In₂Cd₃GeO₈ [Cm, #8] by LDA → enthalpy of formation -1.54 eV/atom
PbSnSTe [Pmn2₁, #31] by rev-vdW-DF2 → enthalpy of formation -0.42 eV/atom
rock-salt TiC [Fm-3m] by PBEsol → enthalpy of formation -0.92 eV/atom; vs measured: formation enthalpy = -185 kJ/mol (NaCl type, 298 K)
wurtzite GeC, B4-type starting model by PET-MAD-S 1.6 (machine-learned potential) → enthalpy of formation 0.36 eV/atom
CeBrCl₂ [Pm, #6] by PBEsol → enthalpy of formation -2.17 eV/atom
MnCu₆O₈ [Fm3̄m, #225] by PBE+U → enthalpy of formation -1.11 eV/atom
CuCrTe2 [P-3m1] by PBEsol → enthalpy of formation -0.03 eV/atom
BaCoCO2 [P4/mmm] by PBEsol (remark: doubtful: it includes the strain energy of another functional's geometry) → enthalpy of formation -0.72 eV/atom
SnTe, free-standing 2D crystal by LDA → enthalpy of formation -0.12 eV/atom
CoRuAl [F-43m] by SevenNet-0 (machine-learned potential) → enthalpy of formation 0.27 eV/atom
ordered AuAl₁.₂₅Ga₀.₇₅ [P4̄2m, #111] by PBE → enthalpy of formation -0.36 eV/atom
ordered In₀.₅GaAl₀.₅Se₃ [Cm, #8] by rSCAN (remark: doubtful: it includes the strain energy of another functional's geometry) → enthalpy of formation -0.67 eV/atom
cubic perovskite AlYO₃ [Pm3̄m, #221] by PBEsol → enthalpy of formation -3.31 eV/atom; vs measured: AlYO3 (perovskite, Pnma): formation enthalpy = -1813.4 kJ/mol (298 K)
C16 Zr2Ni [I4/mcm] by SevenNet-0 (machine-learned potential) → enthalpy of formation -0.30 eV/atom; vs measured: formation enthalpy = -93.5 kJ/mol (by direct synthesis calorimetry)
MoRb₂O₄ [Fd3̄m, #227] by PBEsol → enthalpy of formation -2.11 eV/atom; vs measured: MoRb2O4 (C2/m): formation enthalpy = -1493.7 kJ/mol
ordered RuPtGe₀.₅Si₁.₅ [Pm, #6] by SevenNet-0 (machine-learned potential) → enthalpy of formation -0.63 eV/atom
VNb₂TaO₁₀ [Pm, #6] by MS2 (remark: doubtful: it includes the strain energy of another functional's geometry) → enthalpy of formation -2.60 eV/atom
MnLiNa₃O₃ [Cc, #9] by PBE+U → enthalpy of formation -1.65 eV/atom
WTa₃C₄ [C2/c, #15] by PBE → enthalpy of formation -0.44 eV/atom
B1 ScN by optB88-vdW → enthalpy of formation -2.28 eV/atom; vs measured: formation enthalpy = -297.9 kJ/mol (NaCl type, 298 K)
wurtzite CdTe [P6₃mc, #186] by PBE → enthalpy of formation -0.46 eV/atom; vs measured: CdTe (F-43m): formation enthalpy = -92.5 kJ/mol (single crystal, 298 K)
NbBiBa₂O₆ [P4/mmm, #123] by SevenNet-0 (machine-learned potential) → enthalpy of formation -2.36 eV/atom
WSn₂TeS₈ [Pmm2, #25] by PET-OMat-S (machine-learned potential) (remark: doubtful: the cells may differ in a second way, such as a distortion that only some of them made, so their differences needn't come from the stated change) → enthalpy of formation -0.06 eV/atom
WSiC2 [P3m1] by PBEsol (remark: doubtful: it includes the strain energy of another functional's geometry) → enthalpy of formation 0.25 eV/atom
SnZrBa₂O₆ [P4/mmm, #123] by PBE (remark: doubtful: it includes the strain energy of another functional's geometry) → enthalpy of formation -2.68 eV/atom
TiMoAl2 [Pmmm] by PBE → enthalpy of formation -0.30 eV/atom
NbTiS₃Se [P3m1, #156] by LDA (remark: doubtful: it includes the strain energy of another functional's geometry) → enthalpy of formation -1.20 eV/atom
Hf₂InGa₂N₅ [R3̄m, #166] by PBE → enthalpy of formation -0.65 eV/atom
RuZrSr₂O₆ [P4/mmm, #123], starting from the P4mm structure by PBE → enthalpy of formation -2.48 eV/atom
VFeLa₂S₆ [Fm3̄m, #225] by PBEsol → enthalpy of formation -1.27 eV/atom
Hf₃SiO₈ [Cmmm, #65], Pmmm atomic arrangement by PBEsol → enthalpy of formation -3.33 eV/atom
ordered Sr₀.₅Ca₀.₅ZrO₃ [P4/mmm, #123] by LDA → enthalpy of formation -3.55 eV/atom